DFT results

DFT (PBE) predicts that Al2GaP2As (space group P3m1) (-1.5% biaxial strain in the (10-10) plane) has a volume per atom of 21 Å³ per atom.

PET-MAD-S 1.6+D3(BJ) (machine-learned potential) predicts that orthorhombic Mo2S3Se (space group Pmn21) ((010)-plane biaxial strain: +1.5%) has a volume per atom of 19 Å³ per atom.

SevenNet-0 (machine-learned potential) gives monoclinic HfNbIr2O8 (space group C2/m) (uniaxial [001] strain of +2%) a volume per atom of 12 Å³ per atom.

DFT (PBEsol) gives rhombohedral GeTe (at p = 4.5 GPa) a volume per atom of 24 Å³ per atom. Measurements on GeTe (Fm-3m) at ambient pressure find a volume of 27.27 Å³/atom (diffraction).

PET-OMAD-S+D3(BJ) (machine-learned potential) predicts that trigonal Mo2Se3Te (space group P3m1) ((0001)-plane biaxial strain: +1.2%) has a volume per atom of 20 Å³ per atom.

DFT (PBE) gives monoclinic SnSiO4 (space group C2) (uniaxial [001] strain of +2%) a volume per atom of 18 Å³ per atom.

PET-OMat-S (machine-learned potential) gives beta′-MgAg (at p = 8 GPa) a volume per atom of 17 Å³ per atom. As measured, MgAg (Pm-3m) at ambient pressure has a volume of 18.00 Å³/atom (diffraction).

WC gives Cu2MgSnS4 (space group I-4) a volume per atom of 21 Å³ per atom.